Calculated properties

[HSE06 hybrid DFT] MoNb4TaW6 in I4/mmm: DOS within ~0.4 eV of E_F = 0.488 states/eV per atom, G_H = 84.42 GPa, E_VRH = 228.8 GPa, largest normal-mode wavenumber at the simulation cell's Brillouin-zone center = 258.9 1/cm, TaNb2W3–MoNb2W3 mixing energy (P4/mmm endmembers as reference) = 0.664 meV per atom, polycrystalline Poisson's ratio ν (Hill average) = 0.355
[GGA-PBEsol] wurtzite HgS in P63mc (remark: doubtful): c-axis component of the lattice thermal conductivity tensor at 300 K = 1.950 W m⁻¹ K⁻¹
[r2SCAN meta-GGA] S4SbSc4 in I4/m: E_form = -1.9 eV/atom
[GGA-PBEsol] MAX-phase CGaTa2, -2.4% biaxial strain in the (0001) plane: atomic volume = 14 A^3/atom
[GGA-PBEsol] FePb in Cmmm: atomic volume = 19 A^3/atom
[r2SCAN meta-GGA] HfN2Ta in P63/mmc: calculated energy band gap = 0.0 eV
[r2SCAN meta-GGA] AsIn5P3Sb in Cm, +1.5% biaxial strain in the (001) plane (remark: without LO-TO splitting): maximum zone-center phonon frequency (no LO-TO splitting) = 317 1/cm
[optB86b-vdW] TiNb2Ni2Ru in I4/mmm: calculated energy band gap = 0.0 eV
[MACE-MPA-0 (machine-learned potential)] B2Cs6O5S in Pm: G_H = 3.99 GPa, E_VRH = 10.51 GPa, largest normal-mode wavenumber at the simulation cell's Brillouin-zone center = 1247 1/cm, Cs3BO3–Cs3BS3 mixing energy (P63/m endmembers as reference) = 11.89 meV per atom, polycrystalline Poisson's ratio ν (Hill average) = 0.316, polycrystalline P-wave velocity = 2.131 km s⁻¹
[r2SCAN+D3(BJ)-ATM] tin carbide in P42/mnm, -0.5% uniaxial strain along [001]: lowest zone-center optical phonon frequency (negative if imaginary) = 47.87 1/cm, ⟨ε_∞⟩ = 8.757, isotropically averaged refractive index n(λ → ∞) = 2.959
[HSE06 hybrid DFT] Al2Co6InZr3 in Immm: calculated energy band gap = 0.0 eV
[PET-MAD-S 1.6 (machine-learned potential)] AuInSn in P42/mmc: G_H = 10.55 GPa, E_VRH = 30.00 GPa, C11 = 74.93 GPa, C12 = 62.58 GPa, C13 = 53.32 GPa, C33 = 86.09 GPa
[B1WC] ordered In0.5Al0.5P in I-42d: calculated energy band gap = 2.4 eV [expt.: In0.5Al0.5P (alloy, F-43m): smallest direct gap = 2.69 eV (film, 5 K)]
[GGA-PBEsol] Fe2Co4NiPtB4 in Amm2: DOS within ~0.4 eV of E_F = 0.912 states/eV per atom, electron spin polarization in an energy window around E_F = -44.54 %, G_H = 96.15 GPa, E_VRH = 257.8 GPa, largest normal-mode wavenumber at the simulation cell's Brillouin-zone center = 561.8 1/cm, maximum local spin moment = 2.045 μ_B
[HSE06 hybrid DFT] AgInZr in F-43m: atomic volume = 23 A^3/atom
[PET-MAD-S 1.6 (machine-learned potential)] ordered Cs0.5Li2.5Bi in P3m1 (remark: without LO-TO splitting): maximum zone-center phonon frequency (no LO-TO splitting) = 421 1/cm